Compound & Space group & Case & experimental value & Method & Volume [Å^3/atom] \\
\hline
Al2BAs3 & No. 119 & - & - & PET-OMAD-S (machine-learned potential) & 19.6 \\
Ta3Nb4 & No. 139 & -0.8% biaxial strain in the (001) plane & - & MS-B86bl & 17.7 \\
TiAsTe & C2/m & - & TiAsTe (Immm): volume = 20.00 Å³/atom (153 K, diffraction) & r2SCAN+SOC & 20.3 \\
Ag4CaAs2 & No. 166 & - & - & HSE12s+SOC & 20.2 \\
Ba2ZrS2Te2 & No. 139 & - & - & LDA & 29.6 \\
Mg4ZrSnO8 & No. 10 & - & - & rigid-ion Morse (force field) & 11.4 \\
FePt4 & No. 12 & - & - & PBEsol & 14.5 \\
ZnCdAs4 & No. 10 & - & - & LDA & 19.4 \\
InGa3Al2Sb6 & No. 156 & - & - & OFR2 & 29.5 \\
Ag2SnBr6 & R-3 & at 4 GPa & - & rVV10 & 25.6 \\
Zr6AlGa2N3 & No. 12 & - & - & MACE-MPA-0 (machine-learned potential) & 16.3 \\
Cd3Hg5S6Se2 & No. 156 & - & - & PBEsol & 25.9 \\
trirutile zinc tantalate & - & - & ZnTa2O6 (Pbcn): volume = 11.32 Å³/atom (diffraction) & PBEsol & 11.4 \\
Ir3InAl2 & No. 123 & - & - & SCAN+rVV10 & 14.1 \\
Ba4BiTeSBr & No. 119 & - & - & r2SCAN+SOC & 40.8 \\
KLi2SbSe3S & No. 8 & - & - & PBEsol & 25.8 \\
Au2SnSb & No. 166 & +0.75% biaxial strain in the (11-20) plane & - & rMS-RPBEl & 22.9 \\
AlBP2 & P3m1 & at 6 GPa & - & PET-OMAD-S (machine-learned potential) & 14.9 \\
Ta3Be2 & No. 127 & - & - & LDA & 13.5 \\
Rb2KCl3 & P-3m1 & - & - & HSE06 & 35.2 \\
HfTi2Ru3 & P4/mmm & - & - & OFR2 & 15.0 \\
CaCo2SiSn & No. 107 & - & - & HSE06 & 17.0 \\
Al2In2BiAsSb2 & No. 42 & - & - & MACE-MPA-0 (machine-learned potential) & 31.9 \\
Cs2AsNO6 & No. 25 & - & - & PBEsol & 18.8 \\